{"formula": "olivine-type Ca2SiS4", "xc": "an estimate of Ce³⁺'s light (PBEsol ΔSCF and a learned potential's force constants)", "predicted Stokes shift ΔS of the Ce³⁺ activator [eV]": 0.37, "estimated FWHM of each of the two Ce³⁺ emission bands at 300 K [meV]": 239}
{"formula": "Br5 Gd1 K2", "sg": "No. 62", "xc": "an estimate of Ce³⁺'s light (r2SCAN+U ΔSCF and a learned potential's force constants)", "predicted Stokes shift ΔS of the Ce³⁺ activator [eV]": 0.08, "estimated FWHM of each of the two Ce³⁺ emission bands at 300 K [meV]": 111}
{"formula": "Cs3 H6 La1", "sg": "No. 225", "xc": "an estimate of Ce³⁺'s light (PBEsol ΔSCF and a learned potential's force constants)", "predicted Stokes shift ΔS of the Ce³⁺ activator [eV]": 0.29, "estimated FWHM of each of the two Ce³⁺ emission bands at 300 K [meV]": 332}
{"formula": "B1 Ca1 H1 N2 Sr1", "sg": "No. 62", "xc": "an estimate of Ce³⁺'s light (PBEsol ΔSCF and a learned potential's force constants)", "predicted Stokes shift ΔS of the Ce³⁺ activator [eV]": 0.42, "estimated FWHM of each of the two Ce³⁺ emission bands at 300 K [meV]": 291}